DFT results

PBEsol predicts that cubic boron monoarsenide (F-43m) has a V/N of 13.6 Å3/atom. In experiments on it, the volume is 13.63 Å³/atom (diffraction).
PBE+U predicts that Mg2MnFe2O5 (P1) has a V/N of 10.3 Å3/atom.
PBE gives ZrHfSi2 (Pmmn) a V/N of 18.1 Å3/atom.
LDA gives HfTiB2 (P21/m) (-0.5% biaxial strain in the (001) plane) a V/N of 11.3 Å3/atom.
GFN1-xTB (tight binding) gives Ga3AlP4 (Cm) a V/N of 22.2 Å3/atom.
PBE+U gives Ba2ZrMnO6 (Fm-3m) a V/N of 13.5 Å3/atom.
PBE gives CsCl-type MgLa (-2% (001) biaxial strain) a V/N of 30.6 Å3/atom. Experimentally, unstrained MgLa (Pm-3m) has a volume of 31.17 Å³/atom (diffraction).
GFN1-xTB (tight binding) predicts that GaAlAs2 (Pm) has a V/N of 22.8 Å3/atom.
PBE gives L10 PtZn (P4/mmm) a V/N of 14.6 Å3/atom. In the lab, it shows a volume of 14.40 Å³/atom (diffraction).
PET-MAD-S 1.6 (machine-learned potential) predicts that carborundum (SiC) (P3m1) has a V/N of 10.4 Å3/atom. Experimentally, SiC (R3m) has a volume of 10.33 Å³/atom (diffraction).
PBEsol gives Ba2SrTi3O9 (P4/mmm) ([100] axis strained uniaxially by -1.5%) a V/N of 12.2 Å3/atom.
r²SCAN predicts that lanthanum yttriate (LaYO3) (P-3m1) (+3.6% (0001) biaxial strain) has a V/N of 15.3 Å3/atom.
PBE gives AuHgSn8 (C222) ([100] axis strained uniaxially by +1.6%) a V/N of 27.5 Å3/atom.
MACE-MPA-0 (machine-learned potential) gives Ti2GaAl (Cmmm) a V/N of 15.9 Å3/atom.
PBE predicts that Nb2WVO8 (C2/m) (+0.8% biaxial strain in the (100) plane) (remark: not the ground state) has a V/N of 11.5 Å3/atom.
PBEsol predicts that Li3Ag3Cl5Br (P3m1) has a V/N of 18.8 Å3/atom.
PBE+U gives Li4TiV3O10 (P-4m2) a V/N of 11.4 Å3/atom.
PET-OMAD-S (machine-learned potential) predicts that YZnPO (R-3m) has a V/N of 16.0 Å3/atom.
RPBE gives silicon(IV) selenide (SiSe2) (P3_121) (-1% (0001) biaxial strain) a V/N of 27.9 Å3/atom. When unstrained SiSe2 (Ibam) is measured, the volume is 28.25 Å³/atom (diffraction).
r²SCAN gives Cu6AlBi (Pmm2) a V/N of 14.0 Å3/atom.
PBE predicts that MnCrO2 (I4_1/amd) has a V/N of 11.9 Å3/atom.
LDA gives trigonal Ge2Bi2Te5 (-1.5% (0001) biaxial strain) a V/N of 28.7 Å3/atom.
PBEsol gives Na3Cu3P2 (Pmmm) a V/N of 21.8 Å3/atom.
PBE predicts that cubic rubidium magnesium trifluoride has a V/N of 14.0 Å3/atom.
Stillinger-Weber (force field) predicts that Cd6S3Se2Te (P3m1) has a V/N of 27.1 Å3/atom.
SevenNet-0 (machine-learned potential) predicts that NaH (Fm-3m) (+1% biaxial strain in the (001) plane) has a V/N of 14.2 Å3/atom. Experimentally, unstrained NaH (Fm-3m) has a volume of 14.53 Å³/atom (diffraction).
PET-OMat-S (machine-learned potential) predicts that Ta3Nb5N8 (P3m1) (-3% (0001) biaxial strain) has a V/N of 10.5 Å3/atom.
WC predicts that LaZn (Pm-3m) has a V/N of 25.2 Å3/atom. As measured, it has a volume of 26.37 Å³/atom (diffraction).
PBEsol gives HoSb (Fm-3m) a V/N of 28.8 Å3/atom. Experiment gives it a volume of 28.79 Å³/atom (diffraction).
PBE+D3(BJ) predicts that MoReS4 (Pm) ([100] axis strained uniaxially by -1%) has a V/N of 16.9 Å3/atom.
PBE+D3 gives CdHgSe2 (P3m1) a V/N of 29.3 Å3/atom.
PBE+D4 predicts that rock-salt LiCl (Fm-3m) has a V/N of 16.4 Å3/atom. Measurements on it find a volume of 17.00 Å³/atom (diffraction).